Simulation summary

Calculations on CdPtSeTe [P4/mmm, No. 123] (lattice fixed to that of PtGeSeTe) with r2SCAN+SOC yield a density of electronic states g(E) within roughly 0.2 eV on either side of the Fermi level of 0.323 states/eV per atom.

With PBE, we obtain for TiZrHfSe6 [P3m1, No. 156] (remark: doubtful) a density of electronic states g(E) within roughly 0.2 eV on either side of the Fermi level of 0.448 states/eV per atom.

Calculations on a sheet of WSSe (+1.6% biaxial strain in its plane) with CHGNet 0.3.0 (machine-learned potential) yield an elastic strain energy of 6.118 meV per atom and a mean normal membrane stress (tension positive) of 1.958 N/m.

Calculations on a two-dimensional crystal of thallium bromide with PBEsol (remark: without LO-TO splitting) yield a highest-frequency Γ mode without LO–TO splitting of 115 cm⁻¹.

With TPSS, we obtain for MnBi2S4 [R-3m] (remark: doubtful: it includes the strain energy of another functional's geometry) a formation enthalpy of -0.4 eV per atom.

Calculations on a two-dimensional crystal of germanium monosulfide with PBE (remark: doubtful) yield a hole effective mass (harmonic mean over directions) of 0.778 m0.

Calculations on AlGa3In2P6 [P3m1, No. 156] with GFN1-xTB (tight binding) (remark: without LO-TO splitting) yield a highest-frequency Γ mode without LO–TO splitting of 382 cm⁻¹.

Calculations on AlMo6Ti [Pm-3, No. 200] (+3% uniaxial strain parallel to [111]) with PBE yield a calculated band gap of 0.0 eV.

Calculations on ordered Ge0.25Si0.75 [P-6m2, No. 187] (+0.75% (11-20) biaxial strain) with PET-OMAD-S (machine-learned potential) yield a minimum optical phonon frequency ω_min at the Γ point (imaginary modes negative) of 61.43 cm⁻¹.

Calculations on tungsten [Im-3m, No. 229] with PBEsol yield a density of electronic states g(E) within roughly 0.2 eV on either side of the Fermi level of 0.454 states/eV per atom and a Fermi velocity averaged over the Fermi surface of 8.180 10⁵ m/s.

Calculations on wurtzite indium arsenide [P63mc, No. 186] with GFN1-xTB (tight binding) (remark: without LO-TO splitting) yield a highest-frequency Γ mode without LO–TO splitting of 232 cm⁻¹. Measurements on InAs (P63mc) find a highest zone-centre phonon of 217.2 cm⁻¹ (nanostructure, 78 K, Raman scattering).

With MACE-MPA-0 (machine-learned potential), we obtain for Ba2PbTi3O9 [P4/mmm] (remark: without LO-TO splitting) a highest-frequency Γ mode without LO–TO splitting of 688 cm⁻¹.

Calculations on Fe3Mn3O8 [R-3m, No. 166] with HSE06 (remark: not the ground state) yield a calculated band gap of 0.0 eV.

Calculations on Mg2CaLi [P4/mmm, No. 123] (+3.6% (001) biaxial strain) with PBE yield a minimum optical phonon frequency ω_min at the Γ point (imaginary modes negative) of 138.5 cm⁻¹.

Calculations on ordered In0.2Ga0.2Al0.6P [Imm2, No. 44] (-2.4% (010) biaxial strain) with PBE+D4 yield a calculated minimum vertical band gap of 1.180 eV.

With HSE06, we obtain for Fe3RuSi4 [R3, No. 146] (remark: doubtful: the step to a band edge, which was taken from another method's bands, may not hold here) a calculated minimum vertical band gap of 1.246 eV.

Calculations on CrCsP2Se7 [C2, No. 5] (+1% uniaxial strain parallel to [100]) with PBE0 yield a calculated band gap of 2.8 eV.

With PBEsol, we obtain for Th2SbN2 [I4/mmm] (remark: without LO-TO splitting) a highest-frequency Γ mode without LO–TO splitting of 554 cm⁻¹.

Calculations on CrAgP2Se6 [C2, No. 5] with LDA yield a mean atomic volume of 22 A^3/atom.

Calculations on wurtzite ZnS [P63mc] (+2.25% uniaxial strain along [0001], other dimensions held) with HSE06@PBE yield a calculated minimum vertical band gap of 3.267 eV. Measurements on unstrained ZnS (2H, P63mc) find a band gap of 3.91 eV (2 K, gap at Gamma).

With HSE06, we obtain for VOCl [Pmmn] a calculated band gap of 2.4 eV. In the lab, it shows an optical gap of 2.1 eV (roughly, at an unstated temperature, by optical absorption, on thin flakes).

With RPBE, we obtain for a two-dimensional crystal of SnCrTe3 a net magnetization of 0.6 Bohr magnetons per atom.

With PBE+D3(BJ), we obtain for beta-indium monoselenide [P63/mmc, No. 194] a G_H of 13.82 GPa, a Young's modulus E in the Hill approximation of 35.32 GPa, an elastic stiffness coefficient c11 of 61.86 GPa, an elastic stiffness coefficient c12 of 20.70 GPa and an elastic stiffness coefficient c13 of 11.90 GPa.

With PBE, we obtain for B2 RuAl [Pm-3m] (+2.4% biaxial strain in the (001) plane, other dimensions held) a minimum optical phonon frequency ω_min at the Γ point (imaginary modes negative) of 279.0 cm⁻¹.

Calculations on AlRuBi2O6 [P4/mmm, No. 123] (P = 8 GPa) with PET-OMat-S (machine-learned potential) yield a mean atomic volume of 11 A^3/atom.

Calculations on ReTiS2Se2 [P-6m2, No. 187] (-0.75% (0001) biaxial strain) with LAK yield a density of electronic states g(E) within roughly 0.2 eV on either side of the Fermi level of 0.451 states/eV per atom and an electron spin polarization in an energy window around E_F of 96.40 %.

Calculations on Mo2SbS2 [P21/m, No. 11] with PET-OMAD-S (machine-learned potential) yield a mean atomic volume of 18 A^3/atom. Experiment gives it a volume of 18.68 Å³/atom (diffraction).

Calculations on AlBaSiH [P3m1, No. 156] (+3% biaxial (10-10) strain at constant perpendicular cell length) with HSE06@PBE yield a calculated band gap of 1.1 eV.

With PBEsol, we obtain for TaTiSi4 [Amm2, No. 38] (+1% uniaxial strain parallel to [010]) a density of electronic states g(E) within roughly 0.2 eV on either side of the Fermi level of 0.437 states/eV per atom, an elastic strain energy of 0.821 meV per atom and a uniaxial tensile stress (negative in compression) of 1.955 GPa.

With SevenNet-l3i5 (machine-learned potential), we obtain for Ni6CoFe [P4/mmm, No. 123] (remark: without LO-TO splitting) a highest-frequency Γ mode without LO–TO splitting of 289 cm⁻¹.

With HSE06@PBE, we obtain for a two-dimensional crystal of indium monosulfide an E_vac − E_CBM of 4.1 eV.

Calculations on hexagonal InNi2 [P63/mmc, No. 194] with PBE (remark: doubtful) yield a density of electronic states g(E) within roughly 0.2 eV on either side of the Fermi level of 0.657 states/eV per atom.